When Ga₂InB₂P₅ (R3m) is calculated with GGA-PBEsol, the G_VRH is 53.90 GPa, the Hill Young's modulus EH is 135.8 GPa, the elastic stiffness coefficient c11 is 151.4 GPa, the elastic stiffness coefficient c12 is 55.31 GPa, the elastic stiffness coefficient c13 is 52.59 GPa and the elastic stiffness coefficient c33 is 240.3 GPa.

We ran HSE03 on a sheet of Hf3Se2 (I4/mmm) (3 layers) and found that its DOS near EF (about ±0.2 eV) is 0.260 states/eV per atom.

We ran DFT-LDA on the neutral Nb vacancy (site 1 of 2) in Nb₆C₃N (R3) (40-atom cell) and found that its DOS near EF (about ±0.4 eV) is 0.460 states/eV per atom.

We ran HSEsol on a (001)-oriented surface of RuNbP (Pnma) (3.6 Å film) and found that its DOS near EF (about ±0.2 eV) is 0.601 states/eV per atom.

When an Ag dopant on a Rh site in RhMoZrHf (F-43m) (1 in 8) is calculated with r2SCAN meta-GGA, the DOS near EF (about ±0.4 eV) is 0.744 states/eV per atom.

When Sn₃TaS₄Se₄ (P2/m) is calculated with optB88-vdW, the DOS near EF (about ±0.4 eV) is 0.176 states/eV per atom.

We ran vdW-DF3-opt2 on Bi substituting for Se in CuGePSe (R3m) (1 in 13) (remark: doubtful: it includes the strain energy of another functional's geometry) and found that its ΔE_sub is 1.7 eV.

When Li substituting for Ce in CeFe2P2 (I4/mmm) (1 in 5) is calculated with GGA-PBEsol, the ΔE_sub is 2.0 eV.

We ran DFT-LDA on InSb-IV (Cmcm) (remark: doubtful: it includes the strain energy of another functional's geometry) and found that its E_f is 0.0 eV per atom. As measured, InSb (F-43m) has a formation enthalpy of -0.158 eV/atom.

When the (010) surface of BiAsS3 (Pnma) (3.8 Å film) is calculated with PET-OMat-S (machine-learned potential), the surface formation energy is 0.1 J/m^2.

We ran r2SCAN meta-GGA on the (10-10) surface of AuCu2InSn4 (P-3m1) (11.3 Å film) and found that its DOS near EF (about ±0.2 eV) is 0.334 states/eV per atom.

When BaPdSn (P213) is calculated with HSE06 hybrid DFT, the DOS near EF (about ±0.4 eV) is 0.279 states/eV per atom.